1. CuGeAsTe (Pmn2₁, no. 31): HSE06 volume 24.5 Å³/atom
2. CaScPd₂ (P4/mmm, no. 123): r2SCAN volume 19.7 Å³/atom
3. CaTa₂N₄ (Ama2, no. 40): r2SCANh volume 12.0 Å³/atom
4. Ba2CrO4 (P21/c): r2SCAN+U volume 17.0 Å³/atom; vs experimental value: Ba2CrO4 (Pna21): volume = 16.76 Å³/atom (diffraction)
5. ordered Mg₀.₅Zn₀.₅Te₀.₅S₀.₅ (P3m1, no. 156): r2SCAN volume 25.8 Å³/atom
6. Fe₅Al₂Si (I4/mmm, no. 139): r2SCAN volume 11.9 Å³/atom
7. Na₈Sn (I4/mmm, no. 139): r2SCAN volume 33.1 Å³/atom
8. Sr₂Rh₅B₄ (Fmmm, no. 69): r2SCAN volume 14.3 Å³/atom; vs experimental value: volume = 14.64 Å³/atom (diffraction)
9. CsK₂Ag₃As₂ (R3̄m, no. 166): r2SCAN+rVV10 volume 28.2 Å³/atom
10. AgCo₄InSe₈ (F4̄3m, no. 216): r2SCAN volume 19.8 Å³/atom
11. La4SnTe3 (I4/mmm): r2SCAN+rVV10 volume 34.2 Å³/atom
12. Y4Ni3Al16 (P4/mmm): r2SCAN volume 17.5 Å³/atom
13. Y₄TeS₂ (R3̄m, no. 166): r2SCAN+rVV10 volume 25.4 Å³/atom
14. Zr4FeN2 (Cmcm): r2SCAN volume 15.1 Å³/atom
15. Li4Ba3Bi4 (Immm): r2SCAN volume 30.7 Å³/atom
16. SrNb₄O₆ (P4/mmm, no. 123): r2SCAN volume 12.8 Å³/atom
17. Li₂Ca₃N₆ (P6₃/mcm, no. 193): r2SCAN volume 12.3 Å³/atom
18. ordered Hf₀.₅Zr₂.₅N₂ (C2/m, no. 12): r2SCAN volume 14.5 Å³/atom
19. Ni₂AlO₂(BO₃) (Pbam, no. 55): r2SCAN+U volume 8.9 Å³/atom
20. MoAl₃ (Immm, no. 71): r2SCAN volume 15.0 Å³/atom; vs experimental value: MoAl3 (Cm): volume = 15.11 Å³/atom (diffraction)
21. Ni₃Ga₇ (Im3̄m, no. 229): PBEsol volume 14.5 Å³/atom
22. MnIr₆Ga₅ (Immm, no. 71): r2SCAN volume 13.8 Å³/atom
23. Sc4Te5S (C2/m): r2SCAN+rVV10 volume 27.6 Å³/atom
24. η-Zr₄Pd₂O: PBEsol volume 17.0 Å³/atom; vs experimental value: volume = 17.24 Å³/atom (diffraction)
25. NaInSnO₄ (Pmc2₁, no. 26): r2SCAN+rVV10 volume 12.2 Å³/atom
26. ilmenite CdSnO3 (R-3): r2SCAN volume 13.0 Å³/atom
27. A15 V₃Ge: r2SCAN volume 13.3 Å³/atom; vs experimental value: volume = 13.55 Å³/atom (diffraction)
28. beta-disilver selenide: r2SCAN volume 20.1 Å³/atom; vs experimental value: volume = 19.86 Å³/atom (290 K, diffraction)
29. Zr₆N (R3̄, no. 148): r2SCAN volume 20.6 Å³/atom
30. Co₂Pt₃ (I4/mmm, no. 139): r2SCAN volume 13.8 Å³/atom
31. Fe₉Ga₂O₁₂ (P1̄, no. 2): r2SCAN+U volume 10.3 Å³/atom
32. NbSi (Cmcm): r2SCAN volume 15.3 Å³/atom